{"compound": "hexagonal GaS", "system": "Cd_Ga defect, 1 in 16", "method": "r2SCAN+D3(BJ)", "remark": "doubtful: the moment doesn't fit the electron count, so bands are partly filled on this k-mesh", "calculated widest gap near the Fermi level [eV]": 1.495, "calculated gap between filled and empty levels [eV]": 0.000, "observed": "undoped GaS (beta polytype, hexagonal, P63/mmc): band gap 2.59 eV (77 K)"}